Computed values

Compound, Space group, System, experiment, Theory, Remark, Result
PdNO₂Br₆, No. 65, at 1.5 GPa, -, rVV10, -, DOS near EF (about ±0.2 eV) 0.858 states/eV per atom
ordered Sc₀.₅Al₀.₅N, No. 115, at 1.5 GPa, -, SCAN, -, volume per atom 12.2 Å³/atom
LuTaO4, I41/a, -, "LuTaO4 (M'-type fergusonite, P2/a, P2/c): static permittivity 16.2 (ceramic, 300 K, infrared reflectivity fit)", DFT (r2SCAN), -, static k value 22.0
ordered ZnIn₁.₅Ga₀.₅O₄, No. 166, -, -, PET-OMAD-S (machine-learned potential), -, C44 59.49 GPa; VRH Poisson's ratio 0.319; polycrystalline longitudinal sound velocity 6.004 km s⁻¹; polycrystalline transverse sound velocity 3.095 km s⁻¹; θD from elastic constants 448.9 K
TlInZnSiTe₄, No. 23, -, -, AM05+SOC, doubtful: it includes the strain energy of another functional's geometry, "energy of mixing ΔE_mix (reference states: Tl₂ZnSiTe₄ and In₂ZnSiTe₄, both in space group I4̄2m) 1.122 meV per atom"
TiV₂Mo, No. 216, -, -, AM05, -, DOS near EF (about ±0.2 eV) 1.816 states/eV per atom; average band velocity magnitude at EF 3.528 10⁵ m/s
ZrTe, P-6m2, +0.75% uniaxial strain along [11-20], -, hybrid DFT (HSE06), -, lowest optical-branch frequency at the BZ center (negative for an imaginary mode) 207.9 cm-1
Cu₂ZnGeSe₂Te₂, No. 42, -, -, DFT (r2SCAN), -, heat of formation -0.31 eV/atom
Ca₂IrCdC, No. 123, on the lattice of Ca2IrAgC, -, DFT (r2SCAN), -, "average nearest-neighbour interatomic distance 2.432 Å; ⟨dNN⟩ (Cd site, 22-fold coordination) 3.665 Å"
CaLaAg2As2, P-3m1, -, -, r²SCAN+SOC, -, computed energy band gap 0.00 eV
CoAl₅, No. 123, -, -, EAM (force field), -, compression modulus 82 GPa
Ba2AgAuO4, C2/m, -, -, MACE-MPA-0 (machine-learned potential), without LO-TO splitting, maximum zone-center phonon frequency (no LO-TO splitting) 534 cm-1
Sc3NiAl4, Im-3m, -, -, DFT (r2SCAN), doubtful: it includes the strain energy of another functional's geometry, heat of formation -0.34 eV/atom
ordered In₀.₅Ga₀.₂₅Al₀.₂₅As, No. 121, on the lattice of In2GaAlSb4, -, DFT (r2SCAN), -, "average nearest-neighbour interatomic distance 2.714 Å; ⟨dNN⟩ (As site, 4-fold coordination) 2.753 Å"
BaSr2V2O8, R3m, -, -, PET-MAD-S 1.6 (machine-learned potential), -, volume per atom 14.7 Å³/atom
ordered Sn₀.₂Si₀.₄Ge₀.₄, No. 8, -, -, PET-MAD-S 1.6 (machine-learned potential), -, volume per atom 23.9 Å³/atom